Task: estimate the HSE06 result for FeTaO4 (I-4m2) (-1.2% biaxial strain in the (001) plane).
Answer: calculated band gap Eg 3.49 eV

Q: What does r2SCAN give for rhombohedral B2PSb (R3m, no. 160) (external pressure of 8 GPa)?
A: The calculated band gap Eg is 0.41 eV.

Task: estimate the TASK result for ceria (ceric oxide) (uniaxial [110] strain of +2.4%).
Answer: calculated band gap Eg 2.37 eV
In experiments on unstrained CeO2 (Fm-3m), the band gap is 3.2 eV (bulk).

Task: estimate the MN12-SX result for K2Te (Fm-3m).
Answer: calculated band gap Eg 2.21 eV

Task: estimate the optB86b-vdW result for orthorhombic Ga5PAs3Sb (Imm2, no. 44).
Answer: calculated band gap Eg 0.24 eV

Q: What does TM give for cubic GaCa3O (Pm-3m, no. 221) (+0.8% (001) biaxial strain)?
A: The calculated band gap Eg is 0.00 eV.

Task: estimate the GW (G₀W₀@PBE) result for thortveitite (scandium pyrosilicate) (C2/m, no. 12).
Answer: calculated band gap Eg 7.26 eV

Q: What does AM05 give for Hf2C (P-3m1)?
A: The calculated band gap Eg is 0.00 eV.

Q: What does HSE06+D3(BJ) give for TlAlSSe (Pm)?
A: The calculated band gap Eg is 0.83 eV.

Q: What does r2SCAN give for Pt3PdSi2 (Cm)?
A: The calculated band gap Eg is 0.00 eV.

Task: estimate the r2SCAN result for tetragonal AlAuNb (I4mm, no. 107).
Answer: calculated band gap Eg 0.00 eV

Task: estimate the HSE06 result for hexagonal CdYSi (P-62m, no. 189).
Answer: calculated band gap Eg 0.00 eV

Task: estimate the DD-r²SCANH result for tetragonal AlGa2InAs4 (P-42m, no. 111).
Answer: calculated band gap Eg 1.37 eV

Q: What does HSE06 give for CaReF6 (R-3) (-2% biaxial strain in the (11-20) plane)?
A: The calculated band gap Eg is 4.07 eV.

Q: What does TASK give for rock-salt germanium(II) sulfide (remark: doubtful: the gap is so narrow that the bands may be crossed or inverted)?
A: The calculated band gap Eg is 0.11 eV.
As measured, GeS (Pnma) has a band gap of 1.59 eV (single crystal, room-temperature absorption).

Task: estimate the HSE06 result for tetragonal ZnBeO2 (I-42d, no. 122) (+1.5% (100) biaxial strain).
Answer: calculated band gap Eg 4.54 eV

Q: What does PBEsol+DMFT give for tetragonal Co3Ni2Ag (P4/mmm, no. 123)?
A: The calculated band gap Eg is 0.00 eV.

Task: estimate the HSE12s result for rhombohedral Ag3Au2 (R-3m, no. 166).
Answer: calculated band gap Eg 0.00 eV

Task: estimate the PBEsol result for cubic AgAuTiMg (F-43m, no. 216).
Answer: calculated band gap Eg 0.00 eV

Task: estimate the HSE06 result for WMoSiGe3 (Cm) (-0.5% uniaxial strain along [100]).
Answer: calculated band gap Eg 0.00 eV

Task: estimate the GW (G₀W₀@PBE) result for triclinic ZnCdMgS3 (P1, no. 1).
Answer: calculated band gap Eg 3.29 eV

Task: estimate the LMBJ result for tetragonal Ga2BeSiN4 (I-42m, no. 121).
Answer: calculated band gap Eg 4.54 eV

Q: What does HISS give for hexagonal Ti5HfN6 (P-6m2, no. 187)?
A: The calculated band gap Eg is 0.00 eV.

Q: What does HSE06 give for orthorhombic Al2InAs3 (Imm2, no. 44) (external pressure of 1 GPa)?
A: The calculated band gap Eg is 2.00 eV.

Q: What does N12-SX give for B4NAs2Sb (I-42m) (at 0.5 GPa)?
A: The calculated band gap Eg is 1.82 eV.

Task: estimate the HSE06 result for zinc-blende MgSe (F-43m) (+2.4% biaxial strain in the (111) plane, other dimensions held).
Answer: calculated band gap Eg 3.33 eV
Experiment gives unstrained MgSe (zinc blende, F-43m) a band gap of 4.05 eV (300 K).

Q: What does LDA give for orthorhombic GaInS3 (Cmc21, no. 36)?
A: The calculated band gap Eg is 1.65 eV.
Experiment gives GaInS3 (P61) a band gap of 2.73 eV (imaging spectroscopic ellipsometry).

Task: estimate the HSE06 result for tetragonal CdRb2GeS4 (I-4, no. 82).
Answer: calculated band gap Eg 3.29 eV

Q: What does HSE06 give for cubic RhSrKH6 (F-43m, no. 216) (+1% (110) biaxial strain)?
A: The calculated band gap Eg is 4.35 eV.

Q: What does vdW-DF-cx give for orthorhombic AgYSSe (Cmm2, no. 35)?
A: The calculated band gap Eg is 0.96 eV.

Q: What does WC give for cubic Pt2HfMg (Fm-3m, no. 225)?
A: The calculated band gap Eg is 0.00 eV.

Task: estimate the HSE06 result for tetragonal InVO4 (indium orthovanadate) (I41/a, no. 88).
Answer: calculated band gap Eg 3.15 eV